DFT results

When GeSiO4 (P2/c) is calculated with HSE06@PBE, the calculated band gap E_g is 5.3 eV. We ran PW91 on Ge substituting for Si in MoSiAs (P4/nmm) (1 in 8) (remark: doubtful: it includes the strain energy of another functional's geometry) and found that its substitution energy E_sub is 0.5 eV. When white tin (tin) is calculated with PBEsol, the DOS near E_F (about ±0.2 eV) is 0.471 states/eV per atom and the average v_F is 12.90 10⁵ m/s. We ran PW91 on tetradymite-type Bi2Se2Te and found that its calculated maximum bandgap in the neighbourhood of the Fermi energy is 0.519 eV and its calculated ε(lowest unoccupied) − ε(highest occupied) is 0.519 eV. Experiment gives Bi2Se2Te (alloy, R-3m) a band gap of 0.25 eV (ARPES at 10-80 K). We ran LDA (VWN) on N-site C (next to 6 Zr) in HfZr5N6 (hafnium zirconium nitride) (C2/m) (16.7% C doping) and found that its DOS near E_F (about ±0.4 eV) is 0.302 states/eV per atom. We ran r2SCAN on a (0 1 0)-oriented surface of CoPd2Ni3 intermetallic (Amm2) (film thickness 3.7 Å) and found that its DOS near E_F (about ±0.2 eV) is 0.952 states/eV per atom, its spin polarization near E_F is -65.38 % and its maximum spin magnetic moment on a single atom is 2.193 Bohr magnetons. When a neutral P vacancy (site 2 of 5) in Ga3Al2P5 (Cm) (30-atom cell) is calculated with r2SCAN (remark: doubtful), the total magnetization of the cell is 1 Bohr magnetons. We ran PBEsol on N-site S (site 2 of 2) in δ3-molybdenum mononitride (1 in every 16 substituted) and found that its a is 5.729 Å, its lattice parameter c is 5.686 Å, its average nearest-neighbor distance at the 6-coordinate dopant site is 2.349 Å and its relative change in mean atomic volume is 2.610 %.